First-principles data

Q: What does MS2 give for Ca1 Cd1 F4 (P4/mmm) (+1.6% biaxial strain in the (100) plane)?
A: The effective mass of electrons is 0.51 m_e.

Q: What does GFN1-xTB (tight binding) give for Al1 Ga1 In2 N4 (P3m1) (+1.6% biaxial strain in the (0001) plane, other dimensions held)?
A: The E_strain is 4.292 meV per atom and the mean in-plane stress σ_∥ (positive = tensile) is 2.902 GPa.

Q: What does PBE give for Co1 Fe1 Pt1 Ti1 (P4mm) (+2% uniaxial strain along [110])?
A: The lattice parameter a is 3.169 Å, the lattice constant c is 5.479 Å, the density is 10.80 g/cm3, the mean nearest-neighbour distance is 2.517 Å, the shortest Ti–neighbor distance in the first coordination shell is 2.517 Å and the maximum distance from Ti to its first-shell neighbors is 2.685 Å.

When WSe2 (P63/mmc) is measured, the density is 9.2 g/cm³ and a = 3.277, c = 12.947 Å (X-ray diffraction).
Q: What does PBE+D3(BJ) give for 2H-tungsten diselenide?
A: The density is 9.519 g/cm3, the mean nearest-neighbour distance is 2.536 Å, the lattice parameter a is 3.281 Å, the lattice constant c is 12.79 Å and the mean bond length between the Se site and its 3 nearest neighbours is 2.536 Å.

Task: estimate the rVV10 result for Nb1 S2 Te2 W1 (P3m1).
Answer: D(E_F) 0.818 states/eV per atom

Q: What does HSE06@PBE give for tetragonal yttrium oxychloride?
A: The calculated smallest direct gap is 6.554 eV.

Q: What does PBEsol give for LiAg3Pd2H4 (Amm2) (+2% uniaxial strain along [100])?
A: The mean density of states in a window of roughly ±0.2 eV centred on E_F is 0.142 states/eV per atom.

Q: What does PET-MAD-S 1.6 (machine-learned potential) give for Ti2SiGe (C2/m) (+2.4% biaxial strain in the (001) plane)?
A: The E_strain is 9.129 meV per atom and the mean in-plane stress σ_∥ (positive = tensile) is 3.865 GPa.

When NbN (Fm-3m) is measured, the volume is 10.50 Å³/atom (diffraction).
Task: estimate the r2SCAN result for hexagonal ε-niobium nitride (started as P63/mmc).
Answer: mean atomic volume 11 Å^3/atom

Q: What does rVV10 give for L10 PtPd (-1% biaxial strain in the (001) plane) (remark: without LO-TO splitting)?
A: The top zone-centre optical mode is 195 cm⁻¹.

Task: estimate the PBE result for Cd1 Hg1 S4 Sn1 (I-4).
Answer: wavenumber of the lowest-lying optical phonon at the Brillouin zone centre (negative if imaginary) 47.55 cm⁻¹

Q: What does PET-OMat-S (machine-learned potential) give for B2 ErZn (remark: not the ground state)?
A: The mean atomic volume is 22 Å^3/atom.

Task: estimate the PET-OMAD-S (machine-learned potential) result for Ba2LaCu3O7 (Pmmm) (+3% biaxial strain in the (001) plane, other dimensions held).
Answer: E_strain 21.64 meV per atom and mean in-plane stress σ_∥ (positive = tensile) 7.893 GPa

Q: What does PBE give for Ge1 Ni3 Pd1 Si3 (Pm) (remark: doubtful: it includes the strain energy of another functional's geometry)?
A: The formation energy per atom is -0.4 eV/atom.

Task: estimate the HSE06 result for Al1 As4 In3 (P-43m) (+4.5% shear strain between [110] and [001]) (remark: doubtful: the step to a band edge, which was taken from another method's bands, may not hold here).
Answer: calculated smallest direct gap 0.610 eV

Task: estimate the r2SCAN result for Nb1 Ru2 Ti1 (Fm-3m) (remark: doubtful).
Answer: mean density of states in a window of roughly ±0.2 eV centred on E_F 0.779 states/eV per atom